Calculated properties

Formula & Space group & Case & Theory & Remark & Result & measured \\
\hline
BeZnSeTe & R3m & +2% uniaxial strain along [0001] & MACE-MPA-0 (machine-learned potential) & - & atomic volume 24 Å³ per atom & - \\
SnSi5 & I-4m2 & +1.5% biaxial strain in the (001) plane & GFN1-xTB (tight binding) & - & elastic strain energy 3.538 meV atom⁻¹; ⟨σ$_∥$⟩ (tension positive) 1.602 GPa & - \\
La$_4$SbP$_3$ & Pm$\bar{3}$m, no. 221 & - & GGA-PBEsol & - & atomic volume 28 Å³ per atom & - \\
CuAu-ordered Ga2PAs & P-4m2 & -2% biaxial strain in the (001) plane & LDA & - & computed electronic band gap 0.9 eV & unstrained Ga2PAs (alloy, F-43m): band gap = 2.0 eV (300 K) \\
zincblende GaP & - & (001) biaxial strain, ε = -1% & GGA-PBEsol & - & theoretical density 4.207 g cm⁻³; mean NN distance 2.346 Å; shortest P nearest-neighbour distance 2.346 Å; maximum distance from P to its first-shell neighbors 2.346 Å; relative change in the (001) interplanar spacing 0.862 % & unstrained GaP (cubic -43m, F-43m): density = 4130 kg/m³ \\
PtS & P4$_2$/mmc, no. 131 & uniaxially strained by +1.5% along [001] & r²SCAN & - & elastic strain energy 2.636 meV atom⁻¹; uniaxial stress (tension positive) 3.024 GPa & - \\
HfRuPtSi$_2$ & I$\bar{4}$m2, no. 119 & - & GGA-PBEsol & - & formation energy from the elements -0.8 eV/atom & - \\
3R-CuGaO$_2$ & - & (0001) biaxial strain, ε = +1% & LDA & - & atomic volume 11 Å³ per atom & unstrained CuGaO2 (R-3m): volume = 11.32 Å³/atom (diffraction) \\
B2 ZrRu & - & pressure: 6 GPa & GGA-PBE & - & atomic volume 17 Å³ per atom & ZrRu (Pm-3m) at ambient pressure: volume = 17.16 Å³/atom (diffraction) \\
Cd$_2$HgSeTe$_2$ & I$\bar{4}$m2, no. 119 & - & GGA-PBEsol & - & lowest zone-center optical phonon frequency (negative if imaginary) 23.30 cm^-1 & - \\
In2AlSb2As & I-4m2 & - & GGA-PBEsol & - & theoretical density 5.193 g cm⁻³; mean NN distance 2.669 Å; a 4.428 Å; lattice constant c 18.75 Å; ⟨d⟩ from the Sb site to its 4 NNs 2.736 Å & - \\
laurite (RuS$_2$) & - & - & PET-OMAD-S (machine-learned potential) & - & bulk modulus 173 GPa & - \\
WNi & Pm$\bar{3}$m, no. 221 & - & r²SCAN & - & formation energy from the elements 0.4 eV/atom & - \\
L12 Pd$_3$Ti & - & - & GGA-PBEsol & - & bulk modulus 209 GPa & - \\
NaNCO & R3m, no. 160 & pressure: 7.5 GPa & GGA-PBEsol & - & average electron effective mass 0.61 m_e & - \\
villiaumite (NaF) & - & - & GGA-PBEsol & without LO-TO splitting & ω$_{max}$(Γ) 245 cm^-1 & highest zone-centre phonon = 250.5 cm⁻¹ \\
fluorite-type AuGa$_2$ & - & uniaxially strained by +2.4% along [001] & GGA-PBEsol & without LO-TO splitting & ω$_{max}$(Γ) 153 cm^-1 & - \\
A15 Mo3Al & Pm-3n & - & AM05 & - & near-Fermi-level density of states (DOS, window half-width ≈ 0.2 eV) 0.428 states/eV per atom & - \\
MgZn$_3$Se$_4$ & Cm, no. 8 & - & GGA-PBEsol & - & atomic volume 23 Å³ per atom & - \\
Al$_4$As$_3$Sb & P3m1, no. 156 & - & LDA & - & directional harmonic mean hole mass ⟨1/m$_h$*⟩⁻¹ 0.252 m_e & - \\
Sc$_2$InN$_3$ & I4/mmm, no. 139 & uniaxially strained by +2.4% along [001] & GGA-PBEsol & - & mean transverse normal strain -0.560 % & - \\
B2 CuPd & Pm$\bar{3}$m, no. 221 & - & GGA-PBEsol & - & EPC constant λ 0.114; electronic mean free path at T = 300 K 27.58 nm & - \\
Y$_2$ZnCu & Fm$\bar{3}$m, no. 225 & - & GGA-PBE & - & bulk modulus 66 GPa & - \\
TaNbCo$_6$ & P$\bar{6}$m2, no. 187 & - & GGA-PBEsol & - & formation energy from the elements -0.2 eV/atom & - \\